Simulation summary

* IrCu2Al4 (Cmmm): r²SCAN mean Bader charge (Ir) -4.20 e, mean Bader charge (Cu) -1.56 e, mean Bader charge (Al) 1.83 e
* SrAu6Ge (R-3m): r²SCAN width of hyperbolic range 0.00 eV, mean interband ε2 from 800 to 2500 nm 31
* Na3AsS4 (I-43m): r2SCAN with spin–orbit coupling valence split off energy 0.045 eV, valence spin splitting 0.00 meV, conduction spin splitting 0.00 meV
* FrRb2I3 (P-3m1): r2SCAN+rVV10 hole mass (in the ab plane) 2.8 m_e, hole mass (along c) 3.2 m_e
* ScPd2Al4 (Pnma): r²SCAN mean Bader basin volume (Sc) 11.9 Å³, mean Bader basin volume (Pd) 31.4 Å³, mean Bader basin volume (Al) 10.3 Å³
* BaIrO3 (Cmcm): r²SCAN volume 13.5 Å³ per atom; vs experimental value: BaIrO3 (Pm-3m): volume 13.79 Å³/atom (diffraction)
* Pd2Pt3 (I4/mmm): r²SCAN log moment slope with log volume 7.71, hydrostatic bulk modulus 227 GPa
* FrBi(CO3)2 (C2/c): r²SCAN electron effective mass 3.20 electron masses
* CaIrAlSi2 (I-4m2): r²SCAN electrons per atom (filled shells, Ir 5d) 8.3, band centre from the Fermi level (filled shells, Ir 5d) -3.17 eV, electrons per atom (filled shells, Al 3p) 2.3, band centre from the Fermi level (filled shells, Al 3p) -4.78 eV, electrons per atom (filled shells, Si 3p) 3.2, band centre from the Fermi level (filled shells, Si 3p) -3.80 eV
* Zr3Co2RuGa3 (P-62m): r²SCAN mean interband ε2 from 800 to 2500 nm 27
* Zr10Ge6C (P-31m): r²SCAN colour CIELAB (L*) 74, colour CIELAB (a*) 1, colour CIELAB (b*) 0.00, colour CIELAB (C*) 1
* Sn3Ge2Te6 (R-3m): r2SCAN+rVV10 states at the Fermi level per eV per atom of its element (Sn 5s) 0.30, states at the Fermi level per eV per atom of its element (Sn 5p) 0.11, states at the Fermi level per eV per atom of its element (Ge 4s) 0.14, states at the Fermi level per eV per atom of its element (Ge 4p) 0.10, states at the Fermi level per eV per atom of its element (Te 5s) 0.011, states at the Fermi level per eV per atom of its element (Te 5p) 0.53
* SbPO2F6 (P-1): r2SCAN+rVV10 calculated least direct gap 5.62 eV, calculated band gap with spin-orbit coupling 5.60 eV
* Y5HfN6 (C2/m): r²SCAN elastic constant (C11) 373 GPa, elastic constant (C12) 92.7 GPa, elastic constant (C13) 93.9 GPa, elastic constant (C22) 371 GPa, elastic constant (C23) 93.4 GPa, elastic constant (C33) 372 GPa
* ScRuSi (Pnma): r²SCAN (remark: metallic, and in good metals electrons carry most of the heat) electronic thermal conductivity by Wiedemann Franz at 300 K 11 W/(m K), bulk over shear modulus 2.82, longitudinal sound speed 6.29 km/s, transverse sound speed 3.09 km/s, mean sound speed 3.47 km/s, Debye temperature 410 K, minimum lattice thermal conductivity 1.1 W/(m K); vs experimental value: Debye temperature 388 K (orthorhombic Co2P-type (TiNiSi-type), calorimetric, low-temperature specific heat)
* NaAcOCl2 (P4/nmm): r²SCAN mean Bader basin volume (Na) 9.6 Å³, mean Bader basin volume (Ac) 22.7 Å³, mean Bader basin volume (O) 13.4 Å³, mean Bader basin volume (Cl) 34.1 Å³